Computed values

Formula, Space group, Case, experiment, Functional, Remark, Result
trigonal YLuIn2O6, P-3m1, -, -, r2SCAN, doubtful, hole effective mass (harmonic mean over directions) 2.147 m_e
orthorhombic silicon dioxide, Ama2, -, SiO2 (P3221): volume = 12.55 Å³/atom (diffraction), PBEsol, -, atomic volume 15 Å3/atom
C7H5IO2, P21, at 1.5 GPa, "C7H5IO2 (P21) at ambient pressure: volume = 11.98 Å³/atom (153 K, diffraction)", r2SCAN+D3(BJ), -, atomic volume 11 Å3/atom
MoTiS2Te2, P-6m2, -, -, rev-vdW-DF2, -, "theoretical density 5.923 g/cm^3; mean nearest-neighbor separation 2.594 Å; a-axis length 3.435 Å; unit cell dimension c 12.70 Å; ⟨dNN⟩ (Ti site, 6-fold coordination) 2.471 Å"
trigonal Be3Cd3SeTe5, P3m1, constrained to the Be3Zn3SeTe5 lattice, -, SCAN+rVV10, -, calculated smallest direct gap 1.196 eV
cinnabar-type mercuric selenide, -, -, HgSe (F-43m): volume = 28.07 Å³/atom (diffraction), LDA, -, atomic volume 24 Å3/atom
cubic RhSn, P213, P = 4.5 GPa, -, HSE06, -, calculated energy gap 0.0 eV
rhombohedral TlInF6, R-3, constrained to the TlGaF6 lattice, -, HSE06, -, calculated smallest direct gap 4.857 eV